alpha-Bi2O3 in P21/c
functional: PBEsol
lattice constant a: 5.856 Å
lattice constant b: 8.097 Å
cell angle β: 112.37 degrees
measured: a = 5.849, b = 8.164, c = 7.504 Å (alpha, monoclinic, 300 K, synchrotron powder XRD, on the paper's own axes)

In4(P2S6)3 in P2_1/c
functional: PBE0
lattice constant a: 7.605 Å
lattice constant b: 10.593 Å
lattice constant c: 18.379 Å
cell angle β: 105.82 degrees

Ni2HfGa in Fm-3m
functional: revPBE
lattice constant a: 6.126 Å
measured: a = 6.045 Å (diffraction)

CeRhAs in Pnma
functional: revTPSS
lattice constant a: 7.073 Å
lattice constant b: 4.343 Å
lattice constant c: 7.423 Å
measured: a = 7.535, b = 4.308, c = 7.365 Å (diffraction, on the paper's own axes)

CrB-type YSi in Cmcm
functional: r2SCAN
lattice constant a: 4.287 Å
lattice constant b: 10.561 Å
lattice constant c: 3.840 Å
measured: a = 4.26, b = 10.53, c = 3.83 Å (orthorhombic Cmcm, 300 K, powder XRD, on the paper's own axes)

Ba3MgSb2O9 in P63/mmc
functional: B3LYP
lattice constant a: 5.919 Å
lattice constant c: 14.607 Å
measured: a = 5.844, c = 14.409 Å (diffraction)

scheelite calcium tungstate
functional: vdW-DF-cx
lattice constant a: 5.231 Å
lattice constant c: 11.291 Å
measured: a = 5.243, c = 11.376 Å (scheelite, single crystal, single-crystal X-ray diffraction)

BaTe4O9 in C2/c
functional: HSEsol
lattice constant a: 19.467 Å
lattice constant b: 4.490 Å
lattice constant c: 23.011 Å
cell angle β: 113.07 degrees

thallium(I) telluride in C2/c
functional: PBE
lattice constant a: 16.275 Å
lattice constant b: 9.204 Å
lattice constant c: 32.264 Å
cell angle β: 98.53 degrees

chalcopyrite AgAlS2 in I-42d
functional: HSE06+D3
lattice constant a: 5.669 Å
lattice constant c: 10.213 Å
measured: a = 5.707, c = 10.28 Å (chalcopyrite, 298 K)

barium tetratitanate in Pmmn
functional: r²SCAN0
lattice constant a: 3.763 Å
lattice constant b: 14.491 Å
lattice constant c: 6.275 Å
measured: a = 3.794, b = 14.527, c = 6.293 Å (on the paper's own axes)

Re2Al in I4/mmm
functional: PBE+D3
lattice constant a: 2.977 Å
lattice constant c: 9.546 Å
measured: a = 2.98, c = 9.58 Å (powder)

SrFe12O19 in P63/mmc
functional: r²SCAN+D3
remark: D3 may have made this false
lattice constant a: 5.847 Å
lattice constant c: 22.905 Å
measured: a = 5.881, c = 23.035 Å (M-type hexaferrite, powder, XRD Rietveld refinement)

zincochromite (zinc chromite)
functional: optB88-vdW
lattice constant a: 8.354 Å
measured: a = 8.328 Å (cubic spinel, 300 K, synchrotron X-ray powder diffraction)

AlOCl in Pmmn
functional: rev-vdW-DF2
lattice constant a: 3.161 Å
lattice constant b: 3.637 Å
lattice constant c: 7.829 Å
measured: a = 3.61, b = 3.62, c = 7.67 Å (diffraction, on the paper's own axes)

L12 FeNi3
functional: PBE0
lattice constant a: 3.556 Å
measured: a = 3.54 Å (L1_2)

NdFeO3 in Pnma
functional: PBE0
lattice constant a: 5.613 Å
lattice constant b: 7.762 Å
lattice constant c: 5.439 Å
measured: a = 3.87 Å (perovskite, cubic or pseudocubic cell, on the paper's own axes)

CsInCl3 in I4/m
functional: PBE+D3
lattice constant a: 17.044 Å
lattice constant c: 11.073 Å

boron subphosphide in R-3m
functional: LAK
lattice constant a: 5.995 Å
lattice constant c: 11.891 Å
measured: a = 5.984, c = 11.85 Å (boron carbide type, 300 K, X-ray diffraction)

palladium thiophosphate in P-3m1
functional: HSE06
lattice constant a: 7.192 Å
lattice constant c: 7.488 Å
measured: a = 6.836, c = 7.239 Å (trigonal, single crystal)

BaFeSi4O10 in P4/ncc
functional: r2SCAN
lattice constant a: 7.527 Å
lattice constant c: 16.245 Å
measured: a = 7.495, c = 16.05 Å (gillespite, X-ray diffraction)

alpha-sodium thiophosphate
functional: vdW-DF2
lattice constant a: 7.064 Å
lattice constant c: 7.220 Å
measured: a = 6.952, c = 7.076 Å (tetragonal, diffraction)

Tl3AsS4 fangite
functional: optB88-vdW
lattice constant a: 8.990 Å
lattice constant b: 10.921 Å
lattice constant c: 9.199 Å
measured: a = 8.894, b = 10.855, c = 9.079 Å (diffraction, on the paper's own axes)

wurtz-stannite Cu2CdSiS4
functional: RPBE
lattice constant a: 7.761 Å
lattice constant b: 6.595 Å
lattice constant c: 6.360 Å
measured: a = 7.609, b = 6.481, c = 6.249 Å (single crystal, 296 K, single-crystal XRD, on the paper's own axes)